r2SCAN+rVV10 predicts that K3NaSn3Se8 in P4/nbm has a bulk modulus of 20 GPa.
DFT-r2SCAN predicts that CaTi2SnO6 in Amm2, no. 38 has a bulk modulus of 95 GPa.
r2SCAN+rVV10 predicts that Bi3In2Se7I in Pnma has a bulk modulus of 30 GPa.
DFT-r2SCAN predicts that SrCoSi3 in I4mm, no. 107 has a bulk modulus of 103 GPa.
DFT-r2SCAN predicts that Zr2Ni7 in C2/m, no. 12 has a bulk modulus of 197 GPa.
DFT-r2SCAN gives spinel AlV2O4 in Fd-3m, no. 227 a bulk modulus of 217 GPa.
r2SCAN+rVV10 predicts that HoBr3 in C2/m, no. 12 has a bulk modulus of 13 GPa.
DFT-r2SCAN predicts that FeCo7 in Fm-3m, no. 225 has a bulk modulus of 206 GPa.
r2SCAN+rVV10 predicts that CsTb2Ag3Se5 in Cmcm, no. 63 has a bulk modulus of 49 GPa.
r2SCAN+rVV10 predicts that chalcopyrite CdSnSb2 has a bulk modulus of 45 GPa.
DFT-r2SCAN gives SrN2 in I4/mmm a bulk modulus of 75 GPa. When SrN2 (I4/mmm) is measured, the bulk modulus is 78 GPa (298 K, synchrotron powder XRD in a diamond-anvil cell).
DFT-r2SCAN gives FeGaSi in Fddd a bulk modulus of 133 GPa.
DFT-r2SCAN predicts that MnPt3Cu4 in Immm, no. 71 has a bulk modulus of 191 GPa.
r2SCAN+rVV10 gives Ba2Mg3H10 in C2/m, no. 12 a bulk modulus of 43 GPa.
DFT-r2SCAN gives MoFeP in Pnma, no. 62 a bulk modulus of 284 GPa.
DFT-r2SCAN predicts that cubic CsClO4 has a bulk modulus of 14 GPa. As measured, CsClO4 (Pnma) has a bulk modulus of 15 GPa.